FrLiMg₂Bi₂ [P3̄m1] | r2SCAN | crystallographic density Dx: 5.79 g/cm³ | energy above the lowest-energy combination of other phases: 32 meV per atom
lithium cadmium borate (LiCdBO₃) [P1̄] | r2SCANh | V/N: 10.9 Å³/atom [lab value: volume 10.99 Å³/atom (diffraction)]
UNi₂P₂ [I4/mmm] | r2SCAN | formation energy per atom: -0.90 eV atom⁻¹
Rb5Mn6F17 [Cmmm] | r2SCAN+U | modulus of rigidity (G): 30 GPa | Young's modulus of elasticity: 78 GPa
CsMnScTe₃ [Cmcm] | r2SCAN+rVV10 | theoretical Eg (direct): 1.33 eV
RbGd₂AgS₄ [Cmcm] | r2SCAN+rVV10 | magnetization M: 0.00 μB per atom
potassium hexafluorotantalate (KTaF₆) [R3̄] | r2SCAN | formation energy per atom: -3.51 eV atom⁻¹
KLiS [P4/nmm] | r2SCAN | V/N: 21.6 Å³/atom